HoNi2B2C (I4/mmm): calculated and measured properties

### Lattice constant a
| source | value | notes |
|---|---|---|
| DFT (PBEsol) | 3.486 Å | calculated |
| expt. | 3.518 Å | 295 K, neutron diffraction |
| expt. | 3.517 Å | body-centred tetragonal, 300 K, neutron powder diffraction profile refinement |
| expt. | 3.511 Å | single crystal, 295 K, single-crystal X-ray diffraction |

### Band gap
| source | value | notes |
|---|---|---|
| mBEEF | 0.00 eV | calculated |
| HSE06 hybrid DFT | 0.00 eV | calculated |
| r2SCAN meta-GGA | 0.00 eV | calculated |
| DFT (PBEsol) | 0.00 eV | calculated |
| PBEsol+SOC | 0.00 eV | calculated |
| expt. | 0 eV | a metal, no gap |

### C33
| source | value | notes |
|---|---|---|
| r2SCAN meta-GGA | 289 GPa | calculated |
| expt. | 282.9 GPa | 77 K, sound velocity |
| expt. | 282 GPa | 77 K, ultrasonic phase method |

### Bulk modulus
| source | value | notes |
|---|---|---|
| r2SCAN meta-GGA | 199 GPa | calculated |
| expt. | 199 GPa | 298 K, compression under pressure |

### C66
| source | value | notes |
|---|---|---|
| r2SCAN meta-GGA | 145 GPa | calculated |
| expt. | 151.5 GPa | 77 K, ultrasonic phase method |

### Lattice constant c
| source | value | notes |
|---|---|---|
| DFT (PBEsol) | 10.34 Å | calculated |
| expt. | 10.528 Å | 295 K, neutron diffraction |